Simulation summary

## ordered Ga₀.₄Al₀.₆Sb (No. 8), -4.5% equibiaxial strain in (001), other strain components zero
GLLB-SC results
calculated lowest direct bandgap: 1.721 eV

## CuBS2 (I-42d), -0.5% biaxial strain in the (001) plane
DFT-PBEsol results
volume: 13.7 A^3/atom

## Cd4Se3Te (P4/mmm)
DFT (LDA) results
volume: 23.2 A^3/atom

## GdCuSn (No. 186), ε_[1-100] = -1%, uniaxial
DFT-PBEsol results
net magnetic moment μ: 2.37 μ_B/atom

## Cs₂InSbBr₆ (No. 225), under biaxial strain of -3% in the (111) plane
DFT-HSE06 results
calculated lowest direct bandgap: 0.154 eV

## AgPd (No. 156), under biaxial strain of +2.4% in the (11-20) plane
DFT-PBE results
volume: 16.9 A^3/atom

## TaWMoRu (No. 216)
DFT-PBEsol results
a-axis length: 6.274 Å
D_calc: 15.11 g/cm³
average nearest-neighbor distance: 2.717 Å
minimum first-shell distance around Ta: 2.717 Å
largest Ta–ligand distance in the first coordination shell: 2.717 Å

## cubic cesium cadmium chloride (No. 221), under biaxial strain of +3% in the (001) plane
PBE0@PBE results
calculated band gap: 3.75 eV
measured: unstrained CsCdCl3 (P63/mmc): optical gap 4.75 eV (optical absorption)

## Janus SnSSe, under biaxial strain of +0.5% in the (0001) plane
PBE+D3(BJ) results
a-axis length: 3.773 Å
unit-cell parameter c: 5.876 Å
D_calc: 5.265 g/cm³
average nearest-neighbor distance: 2.649 Å
minimum first-shell distance around Sn: 2.621 Å
largest Sn–ligand distance in the first coordination shell: 2.704 Å

## hexagonal close-packed magnesium, under biaxial strain of -2.4% in the (11-20) plane
EAM (force field) results
remark: without LO-TO splitting
top zone-centre optical mode: 350 cm^-1
measured: unstrained Mg (hcp, P63/mmc): highest zone-centre phonon 7.23 THz (290 K, Γ3+ mode, from force-constant fit to measured phonon data)

## BiInGa₂O₆ (No. 148), ordered, space group R-3, 100% unlike pairs
SevenNet-l3i5 (machine-learned potential) results
volume: 12.4 A^3/atom

## MnFeCo₃Ni₃ (No. 115)
SevenNet-0 (machine-learned potential) results
elastic stiffness constant C44: 69.58 GPa
νH: 0.331
polycrystalline P-wave velocity: 4.645 km s⁻¹
transverse wave speed cT in a polycrystalline solid: 2.334 km s⁻¹
Debye characteristic temperature from elastic data: 350.9 K